We ran DFT (PBEsol) on orthorhombic Co3Zn2B2 in Cmmm (spin-restricted) (remark: doubtful: the average over energy may be far from the value at the Fermi level itself, and can even change the other way) and found that its near-Fermi-level density of states (DOS, window half-width ≈ 0.4 eV) is 0.801 states/eV per atom.

When tetragonal Zr3ScPt4Pd8 in I4/mmm is calculated with r²SCAN+SOC, the near-Fermi-level density of states (DOS, window half-width ≈ 0.4 eV) is 0.217 states/eV per atom.

When trigonal BiNb2Te3 in P-3m1 (in the BiSb2Te3 lattice) is calculated with SCAN+rVV10 (remark: doubtful: a control may not isolate what it is meant to, or may not be quite as described), the near-Fermi-level density of states (DOS, window half-width ≈ 0.4 eV) is 0.521 states/eV per atom.

We ran HSE06 hybrid DFT on tetragonal WFePt6 in P4/mmm and found that its near-Fermi-level density of states (DOS, window half-width ≈ 0.4 eV) is 0.539 states/eV per atom, its DOS spin polarization near EF is 3.25 % and its largest single-site spin moment (m_max) is 3.716 Bohr magnetons.

We ran r²SCAN+SOC on CaCo3CuB in P6/mmm and found that its near-Fermi-level density of states (DOS, window half-width ≈ 0.4 eV) is 0.738 states/eV per atom, its largest single-site spin moment (m_max) is 1.082 Bohr magnetons and its maximum absolute m_orb over all atomic sites is 0.065 Bohr magnetons.

We ran DFT (PBEsol) on monoclinic La8Cu2Ag in C2/m (under biaxial strain of -2.4% in the (010) plane, other dimensions fixed) and found that its near-Fermi-level density of states (DOS, window half-width ≈ 0.4 eV) is 1.061 states/eV per atom, its strain energy is 9.489 meV/atom and its average in-plane stress (σxx + σyy)/2 (tensile > 0) is -2.288 GPa.

When GeAs2Te4 in R-3m (R-3m order with 20% unlike pairs) is calculated with rev-vdW-DF2, the near-Fermi-level density of states (DOS, window half-width ≈ 0.4 eV) is 0.198 states/eV per atom and the total energy minus that of the R-3m configuration in which 40% of pairs are unlike is -2.024 meV/atom.

When trigonal Re2Ti2S3Te5 in P3m1 is calculated with optB88-vdW, the near-Fermi-level density of states (DOS, window half-width ≈ 0.4 eV) is 0.722 states/eV per atom.

We ran PBEsol+U on hexagonal CaLaGdCu6 in P6/mmm and found that its near-Fermi-level density of states (DOS, window half-width ≈ 0.4 eV) is 0.589 states/eV per atom, its DOS spin polarization near EF is 4.93 % and its largest single-site spin moment (m_max) is 7.196 Bohr magnetons.

We ran HSE12 on tetragonal YFeCd5 in P4/mmm (remark: not the ground state; doubtful: the run may have ended in a false, metastable or unconverged electronic or spin state) and found that its near-Fermi-level density of states (DOS, window half-width ≈ 0.4 eV) is 0.446 states/eV per atom and its largest single-site spin moment (m_max) is 3.467 Bohr magnetons.

We ran r2SCAN meta-GGA on HfTi3Se8 in C2/m (at 1 GPa) and found that its near-Fermi-level density of states (DOS, window half-width ≈ 0.4 eV) is 0.203 states/eV per atom.

We ran DFT (PBEsol) on monoclinic Pt5Cu7 in Cm ((001) in-plane biaxial strain of -3%) and found that its near-Fermi-level density of states (DOS, window half-width ≈ 0.4 eV) is 0.600 states/eV per atom, its strain energy is 15.63 meV/atom and its average in-plane stress (σxx + σyy)/2 (tensile > 0) is -6.897 GPa.

When CaCu2O3 in Pmmn (+3% uniaxial strain along [100], other dimensions held) is calculated with DFT (PBEsol), the near-Fermi-level density of states (DOS, window half-width ≈ 0.4 eV) is 0.294 states/eV per atom, the strain energy is 6.984 meV/atom and the uniaxial normal stress (compression negative) is 5.848 GPa.

When trigonal PbGe13Si2 in P3m1 is calculated with r2SCAN meta-GGA, the near-Fermi-level density of states (DOS, window half-width ≈ 0.4 eV) is 0.082 states/eV per atom.

Experiment gives MnCu4In (P63mc) an ordered moment of 4.5 μB (for Mn, at 22 K, by neutron diffraction). We ran AM05 on cubic MnCu4In in F-43m (parallel magnetic moments) and found that its near-Fermi-level density of states (DOS, window half-width ≈ 0.4 eV) is 0.372 states/eV per atom, its DOS spin polarization near EF is 7.58 % and its largest single-site spin moment (m_max) is 3.824 Bohr magnetons.

We ran DFT (PBEsol) on monoclinic Hf2VWNi2Si6 in Cm (remark: doubtful: the average over energy may be far from the value at the Fermi level itself, and can even change the other way) and found that its near-Fermi-level density of states (DOS, window half-width ≈ 0.4 eV) is 0.508 states/eV per atom.

When orthorhombic Fe3Ir2PdNi6 in Pmm2 ((001) in-plane biaxial strain of +2.4%) is calculated with N12, the near-Fermi-level density of states (DOS, window half-width ≈ 0.4 eV) is 1.159 states/eV per atom, the DOS spin polarization near EF is -31.67 % and the largest single-site spin moment (m_max) is 2.849 Bohr magnetons.

When hexagonal Hf5Ge3 in P63/mcm (pressurized to 8 GPa) is calculated with DFT (PBEsol), the near-Fermi-level density of states (DOS, window half-width ≈ 0.4 eV) is 0.462 states/eV per atom.

When trigonal PbSi9C2 in P3m1 is calculated with rev-vdW-DF2, the near-Fermi-level density of states (DOS, window half-width ≈ 0.4 eV) is 0.189 states/eV per atom.

We ran DFT (PBEsol) on triclinic KRb2Pb2Cl8 in P-1 (remark: doubtful: the average over energy may be far from the value at the Fermi level itself, and can even change the other way) and found that its near-Fermi-level density of states (DOS, window half-width ≈ 0.4 eV) is 0.312 states/eV per atom.

When tetragonal CoCuO4 in I41md (pressurized to 8 GPa) is calculated with r2SCAN meta-GGA, the near-Fermi-level density of states (DOS, window half-width ≈ 0.4 eV) is 0.500 states/eV per atom, the DOS spin polarization near EF is -40.87 % and the largest single-site spin moment (m_max) is 0.887 Bohr magnetons.

When triclinic C12H12I4CuN2 in P-1 is calculated with HSE06+D3(BJ) (remark: doubtful: a missing or small moment may come from starting with too little spin, or none), the near-Fermi-level density of states (DOS, window half-width ≈ 0.4 eV) is 0.054 states/eV per atom.

We ran BLYP on tetragonal V2FePt9 in P4/mmm and found that its near-Fermi-level density of states (DOS, window half-width ≈ 0.4 eV) is 1.167 states/eV per atom, its DOS spin polarization near EF is 13.68 % and its largest single-site spin moment (m_max) is 3.194 Bohr magnetons.

We ran vdW-DF on trigonal InAl5N5Sb in P3m1 and found that its near-Fermi-level density of states (DOS, window half-width ≈ 0.4 eV) is 0.089 states/eV per atom.